{"formula": "ordered Sn0.5Ge0.5Te", "sg": "R3m, rhombohedral", "xc": "DFT (PBE)", "calculated direct gap E_g,dir [eV]": 0.209}
{"formula": "WMoO6", "sg": "P4cc", "xc": "MACE-MPA-0 (machine-learned potential)", "volume [Å3/atom]": 14.4}
{"formula": "Al2Hf4CN", "sg": "P-3m1, trigonal", "case": "neutral hafnium vacancy (next to 3 N), simulation box of 32 atoms", "xc": "DFT (PBEsol)", "average outward relaxation of the first-neighbor shell around the defect [Å]": 0.103, "maximum change in position of a host atom [Å]": 0.103}
{"formula": "CuAl5", "sg": "Cmmm", "case": "Li substituting for Cu, 1 in 6", "xc": "MACE-MPA-0 (machine-learned potential)", "substitution energy E_sub [eV]": -0.10}
{"formula": "cinnabar HgTe(10-10) slab", "case": "9.6 Å thick film", "xc": "r2SCAN meta-GGA", "ionization potential (IP) [eV]": 5.00, "experiment": "HgTe (F-43m): ionisation energy 5.5 eV (photoelectric threshold)"}
{"formula": "BaSeS(010) slab", "sg": "Cc, monoclinic", "case": "9.8 Å thick film", "xc": "PBEsol+D3(BJ)", "calculated bandgap [eV]": 1.23}
{"formula": "CuPt-type In0.5Ga0.5As(11-20) slab", "case": "6.3 Å thick film", "xc": "PET-OMat-S (machine-learned potential)", "E_surf [J m-2]": 0.49}
{"formula": "GeSb(001) slab", "sg": "Fm-3m, cubic", "case": "11.4 Å thick film", "xc": "optB88-vdW", "calculated bandgap [eV]": 0.00}
{"formula": "FeKSe2", "sg": "C2/c, monoclinic", "xc": "DFT (PBE)", "remark": "not the ground state", "volume [Å3/atom]": 27.7}
{"formula": "Ge3Sn", "sg": "P-4m2", "case": "Al substituting for Ge (next to 4 Ge), 8.33% Al", "xc": "r2SCAN meta-GGA", "lattice constant a [Å]": 4.176, "c-axis lattice parameter [Å]": 5.924, "average nearest-neighbor distance at the 4-coordinate dopant site [Å]": 2.479, "atomic volume change ΔΩ/Ω_0 [%]": 0.274}
{"formula": "ordered In0.5Ga0.25Al0.25Sb(010) slab", "sg": "Cm, monoclinic", "case": "6.8 Å thick film", "xc": "DFT (PBE)", "electron affinity [eV]": 4.46}
{"formula": "D024 TiPd3", "sg": "P63/mmc", "case": "(0001) surface, 11.3 Å film", "xc": "DFT (PBE)", "calculated bandgap [eV]": 0.00}
{"formula": "Si3GeSn2(100) slab", "sg": "Imm2, orthorhombic", "case": "4.2-Å-thick slab passivated with hydrogen", "xc": "HSE06 hybrid DFT", "calculated direct gap E_g,dir [eV]": 2.059}
{"formula": "In2NP", "sg": "P3m1, trigonal", "xc": "DFT (PBEsol)", "lattice constant a [Å]": 3.812, "c-axis lattice parameter [Å]": 6.373}
{"formula": "HfTiSi4", "sg": "Amm2", "case": "(010) surface, 7.2 Å film", "xc": "RPBE", "workfunction [eV]": 4.17}
{"formula": "ThSb", "case": "(001) thin film, with a thickness of about 13 Å", "xc": "DFT (PBEsol)", "density of states within about 0.2 eV of the Fermi energy [states/eV per atom]": 0.801}
{"formula": "ZrCl3", "sg": "P63/mcm, hexagonal", "case": "hafnium incorporated on the zirconium sublattice, site fraction 1/6", "xc": "DFT-LDA", "remark": "doubtful: it includes the strain energy of another functional's geometry", "substitution energy E_sub [eV]": 0.21}
{"formula": "ScGaN2", "sg": "P2/m", "xc": "DFT (PBE)", "remark": "doubtful: it includes the strain energy of another functional's geometry", "formation enthalpy [eV/atom]": -0.91}
{"formula": "wurtzite AlN", "case": "magnesium incorporated on the aluminum sublattice, (0001)-oriented, in-plane biaxial strain of -0.5%, 1 of 18 sites doped", "xc": "DFT (PBEsol)", "calculated widest gap in the density of states around E_F [eV]": 4.108, "calculated ε(lowest unoccupied) − ε(highest occupied) [eV]": 0.000, "experiment": "undoped AlN (2H, P63mc): band gap 6.2 eV (300 K)"}
{"formula": "AgCu", "case": "(001) film, about 9 Å thick, with Ni for the outermost Ag", "xc": "optB86b-vdW", "magnetic moment per atom [Bohr magnetons per atom]": 0.03}
{"formula": "ZrGeO4", "sg": "I41/a", "xc": "r2SCAN meta-GGA", "volume [Å3/atom]": 10.6, "experiment": "volume 10.41 Å³/atom (diffraction)"}
{"formula": "InHf3N4", "sg": "Pm-3m, cubic", "case": "neutral hafnium vacancy, simulation box of 32 atoms", "xc": "r2SCAN meta-GGA", "density of states within about 0.4 eV of the Fermi energy [states/eV per atom]": 0.161}
{"formula": "AlInZnS4(11-20) slab", "sg": "R3m, rhombohedral", "case": "4.0 Å thick film", "xc": "DFT (PBE)", "mean distance to the closest neighbouring atom [Å]": 2.350, "extent of the slab's atomic coordinates along the surface normal [Å]": 2.597, "shortest interatomic distance [Å]": 2.229}
{"formula": "NiPtTi2Si2(010) slab", "sg": "P21/m, monoclinic", "case": "7.4 Å thick film", "xc": "DFT (PBEsol)", "mean distance to the closest neighbouring atom [Å]": 2.379, "extent of the slab's atomic coordinates along the surface normal [Å]": 5.929, "shortest interatomic distance [Å]": 2.185}